Boltzmann equation in r²SCAN+rVV10 run on Bi2SeS2 (No. 62), temperature: 300 finished: mean κ_lat at T = 300 K obtained by solving the phonon Boltzmann equation with r2SCAN force constants = 1.21 W/m·K, mean fractional phonon linewidth at T = 300 K from r²SCAN Boltzmann transport calculations = 4.06 %, relative coherence contribution to the lattice thermal conductivity at 300 K (BTE, r2SCAN) = 14.83 %; vs measured: thermal conductivity = 0.87 W/(m K) (polycrystal, 99% dense, 295 K, less the electrons' part, laser flash)
Boltzmann equation in r²SCAN run on Ag2CdGeTe4 (No. 7), temperature: 300 finished: mean κ_lat at T = 300 K obtained by solving the phonon Boltzmann equation with r2SCAN force constants = 0.86 W/m·K, smallest principal value of the lattice thermal conductivity tensor at 300 K from the Boltzmann transport equation with r²SCAN = 0.82 W/m·K, lattice thermal conductivity anisotropy ratio κ_max/κ_min at 300 K (BTE, r2SCAN) = 1.10, mean fractional phonon linewidth at T = 300 K from r²SCAN Boltzmann transport calculations = 5.30 %, relative coherence contribution to the lattice thermal conductivity at 300 K (BTE, r2SCAN) = 11.62 %
Boltzmann equation in r²SCAN run on Zn2SiS4 (No. 82), temperature: 300 finished: mean κ_lat at T = 300 K obtained by solving the phonon Boltzmann equation with r2SCAN force constants = 10.84 W/m·K, minimum over directions of the r2SCAN lattice thermal conductivity (LTC) at 300 K = 10.28 W/m·K, κ_L,max/κ_L,min (r2SCAN, 300 K) = 1.08, mean fractional phonon linewidth ⟨Γ/ω⟩ at T = 300 K from r²SCAN = 1.1 %, relative coherence contribution to the lattice thermal conductivity at 300 K (BTE, r2SCAN) = 0.72 %
Boltzmann equation in r²SCAN run on ordered CdSe0.5S0.5 (No. 33), temperature: 300 finished: mean κ_lat at T = 300 K obtained by solving the phonon Boltzmann equation with r2SCAN force constants = 6.77 W/m·K, smallest principal value of the lattice thermal conductivity tensor at 300 K from the Boltzmann transport equation with r²SCAN = 6.05 W/m·K, lattice thermal conductivity anisotropy ratio κ_max/κ_min at 300 K (BTE, r2SCAN) = 1.21, mean fractional phonon linewidth at T = 300 K from r²SCAN Boltzmann transport calculations = 2.23 %, relative coherence contribution to the lattice thermal conductivity at 300 K (BTE, r2SCAN) = 1.86 %
Boltzmann equation in r²SCAN run on CaGd2Te4 (No. 122), temperature: 300 (remark: without scattering by spins) finished: mean κ_lat at T = 300 K obtained by solving the phonon Boltzmann equation with r2SCAN force constants = 0.47 W/m·K, smallest principal value of the lattice thermal conductivity tensor at 300 K from the Boltzmann transport equation with r²SCAN = 0.45 W/m·K, lattice thermal conductivity anisotropy ratio κ_max/κ_min at 300 K (BTE, r2SCAN) = 1.08
Boltzmann equation in r²SCAN run on CuHg2InS4 (No. 82), temperature: 300 (remark: without scattering by electrons) finished: mean κ_lat at T = 300 K obtained by solving the phonon Boltzmann equation with r2SCAN force constants = 1.03 W/m·K, minimum over directions of the r2SCAN lattice thermal conductivity (LTC) at 300 K = 0.98 W/m·K, lattice thermal conductivity anisotropy ratio κ_max/κ_min at 300 K (BTE, r2SCAN) = 1.12
Boltzmann equation in r²SCAN run on Cu2CdSnTe2Se2 (No. 5), temperature: 300 (remark: without scattering by electrons) finished: mean κ_lat at T = 300 K obtained by solving the phonon Boltzmann equation with r2SCAN force constants = 4.09 W/m·K, smallest principal value of the lattice thermal conductivity tensor at 300 K from the Boltzmann transport equation with r²SCAN = 3.71 W/m·K, lattice thermal conductivity anisotropy ratio κ_max/κ_min at 300 K (BTE, r2SCAN) = 1.17
Boltzmann equation in r²SCAN+rVV10 run on AlSe (No. 194), temperature: 300, grain: 20 finished: mean κ_lat at T = 300 K obtained by solving the phonon Boltzmann equation with r2SCAN force constants = 23.88 W/m·K, smallest principal value of the lattice thermal conductivity tensor at 300 K from the Boltzmann transport equation with r²SCAN = 1.99 W/m·K, lattice thermal conductivity anisotropy ratio κ_max/κ_min at 300 K (BTE, r2SCAN) = 17.48, mean fractional phonon linewidth at T = 300 K from r²SCAN Boltzmann transport calculations = 0.62 %, relative coherence contribution to the lattice thermal conductivity at 300 K (BTE, r2SCAN) = 0.14 %, orientationally averaged lattice contribution to the thermal conductivity for a crystallite size of 20 nm at 300 K (vdW-corrected r2SCAN) = 4.61 W/m·K